Simulation summary

Calculations on tetragonal Rb₂AuH₅ (rubidium gold hydride) (I4mm) (biaxially strained by +1.2% in the (001) plane) with HISS+SOC yield a calculated lowest direct band-gap energy E_dir of 2.928 eV, a total energy per atom referenced to zero strain of 0.399 meV per atom and a mean in-plane stress (negative in compression) of 0.266 GPa.
Calculations on rhombohedral Ti-Ru-Bi compound Ti₂Ru₃Bi₂ (R3m) with PET-MAD-S 1.6 (machine-learned potential) yield a shear modulus (VRH average) of 66.28 GPa, an E_Hill of 175.8 GPa, a c11 of 264.1 GPa, a c12 of 127.5 GPa, a c13 of 120.9 GPa and a c33 of 247.7 GPa.
Calculations on Hf4IrAu (P4/mmm) (+1% uniaxial strain along [001]) with PET-OMat-S (machine-learned potential) (remark: without LO-TO splitting) yield a highest optical phonon frequency at Γ of 170 cm-1.
With GGA-PBEsol, we obtain for monoclinic WTa₂CN₂ (Pm) a volume of 11.1 Å3/atom.
With GGA-PBEsol, we obtain for tetragonal Zr-Ir-Ga compound ZrIr₂Ga (I4/mmm) (in the TiIr₂Ga lattice) a density of electronic states g(E) within roughly 0.2 eV on either side of the Fermi level of 0.225 states/eV per atom and a mean magnitude of the group velocity on the Fermi surface of 8.660 10⁵ m/s.
Calculations on tetragonal NiCu₂Sr₂O₂Se₂ (I4/mmm) with MACE-MPA-0 (machine-learned potential) (remark: doubtful: it relaxed to a cell whose proportions differ from the given one's by over 8%; without LO-TO splitting) yield a highest optical phonon frequency at Γ of 480 cm-1.
Calculations on tetragonal Sc₂NbSi₂ (scandium niobium silicide) (P4/mbm) with GGA-PBEsol yield a bulk modulus of 123 GPa.
With GGA-PBEsol, we obtain for trigonal MgZn₅Te₆ (magnesium zinc telluride) (P3m1) (biaxially strained by +1.6% in the (10-10) plane) (remark: doubtful) a mean electronic dielectric constant ε∞ of 8.428 and a long-wavelength refractive index n∞ averaged over polarisation directions of 2.903.
Calculations on tetragonal Ag-Pt-Cu compound Ag₂Pt₅Cu (I4/mmm) with EAM (force field) yield a shear modulus (VRH average) of 69.87 GPa, an E_Hill of 191.3 GPa, a c11 of 350.9 GPa, a c12 of 165.2 GPa, a c13 of 213.7 GPa and a c33 of 301.6 GPa.
With DFT-LDA, we obtain for tetragonal V-Al compound V₂Al (I4/mmm) (remark: without LO-TO splitting) a highest optical phonon frequency at Γ of 359 cm-1.
Calculations on tetragonal Zn₅Se₂Te₃ (I-4m2) with MVS yield a direction-averaged hole mass mh (harmonic mean) of 0.345 m_e.
With SevenNet-l3i5 (machine-learned potential), we obtain for monoclinic Ba-Co-Ir-Cu compound Ba₂Co₃IrCu₂ (Pm) a formation enthalpy of 0.05 eV per atom.
With vdW-DF3-opt2, we obtain for cubic Ir-Cu-Al compound IrCuAl₂ (Fm-3m) a volume of 13.4 Å3/atom.
With DFT-LDA, we obtain for MnPbAl2 (I4/mmm) (remark: without LO-TO splitting) a highest optical phonon frequency at Γ of 252 cm-1.
Calculations on 2H-CuScO₂ (P6₃/mmc) (under uniaxial strain of +2% in the [0001] direction, other dimensions fixed) with r²SCAN (remark: without LO-TO splitting) yield a highest optical phonon frequency at Γ of 706 cm-1.
With GFN1-xTB (tight binding), we obtain for Ga4PAs2Sb (P-42m) a volume of 24.8 Å3/atom.
Calculations on tetragonal Zr-Li-Ag compound Zr₄LiAg (P4/mmm) with HSE yield a volume of 21.5 Å3/atom.
Experimentally, Cu3As2O8 (P21/c) has a formation enthalpy of -1522.6 kJ/mol (298 K). With GGA-PBEsol, we obtain for triclinic Cu₃As₂O₈ (P-1) (remark: not the ground state) a formation enthalpy of -0.91 eV per atom.
In experiments on MoB2 (R-3m), the bulk modulus is 296 GPa (powder, synchrotron XRD in diamond anvil cell). Calculations on MoB2 (Pmmn) with GGA-PBEsol yield a bulk modulus of 299 GPa.
Calculations on cubic perovskite YAlO3 (Pm-3m) with GGA-PBEsol (remark: without LO-TO splitting) yield a highest optical phonon frequency at Γ of 789 cm-1.
In the lab, BaSiF6 (R-3m) shows a volume of 13.08 Å³/atom (diffraction). With r2SCAN+D4, we obtain for cubic barium silicofluoride (BaSiF₆) (Fm-3m) a volume of 19.5 Å3/atom.
Calculations on monoclinic AlCuSTe (Cc) (biaxially strained by +2% in the (001) plane) with GGA-PBEsol yield a calculated lowest direct band-gap energy E_dir of 1.217 eV.
Calculations on orthorhombic CsRb₂NaF₄ (cesium rubidium sodium fluoride) (Imm2) with r2SCAN+D3(BJ) (remark: without LO-TO splitting) yield a highest optical phonon frequency at Γ of 330 cm-1.
When Ba3SnO (Pm-3m) is measured, the volume is 32.34 Å³/atom (diffraction). With GGA-PBEsol, we obtain for antiperovskite Ba3SnO (Pm-3m) a volume of 31.3 Å3/atom.
Calculations on Zr3S4Te2 (P-3m1) (+1% biaxial strain in the (0001) plane) with DFT-LDA yield a density of electronic states g(E) within roughly 0.2 eV on either side of the Fermi level of 0.268 states/eV per atom, a total energy per atom referenced to zero strain of 1.413 meV per atom and a mean in-plane stress (negative in compression) of 1.000 GPa.
With GGA-PBEsol, we obtain for Sc2PbSnO6 (R-3) a shear modulus (VRH average) of 58.99 GPa, an E_Hill of 154.2 GPa, a c11 of 241.2 GPa, a c12 of 112.4 GPa and a c13 of 71.78 GPa.
With r2SCAN+rVV10, we obtain for cubic Nb-Co compound NbCo₅ (F-43m) (at 6 GPa) a total magnetic moment per atom of 1.23 μB per atom.
With r²SCAN, we obtain for orthorhombic titanium orthosilicate (TiSiO₄) (Cmmm) (+4.5% shear deformation between [010] and [001]) a mean NN distance of 1.809 Å, a shortest O–X distance (X in the first shell) of 1.779 Å and a largest O–ligand distance in the first coordination shell of 1.997 Å.
With PET-OMat-S (machine-learned potential), we obtain for TaV3Sn4 (Amm2) a formation enthalpy of 0.02 eV per atom.
Experiment gives NbO (NaCl type, Pm-3m) at ambient pressure a resistivity of 13 μΩ cm (300 K). With GGA-PBEsol, we obtain for cubic niobium monoxide (NbO) (Pm-3m) (at 2.5 GPa) a resistivity ρ at 300 K of 14.1 μΩ-cm.
With HISS, we obtain for orthorhombic HfTi₃C₂N₂ (Cmmm) (in the Ti₃NbC₂N₂ lattice) a density of electronic states g(E) within roughly 0.2 eV on either side of the Fermi level of 0.243 states/eV per atom.
With PET-OMat-S (machine-learned potential), we obtain for tetragonal CdSn₃S₄ (cadmium tin sulfide) (P4/mmm) a lowest optical phonon frequency at Γ (imaginary shown as negative) of -53.58 cm-1.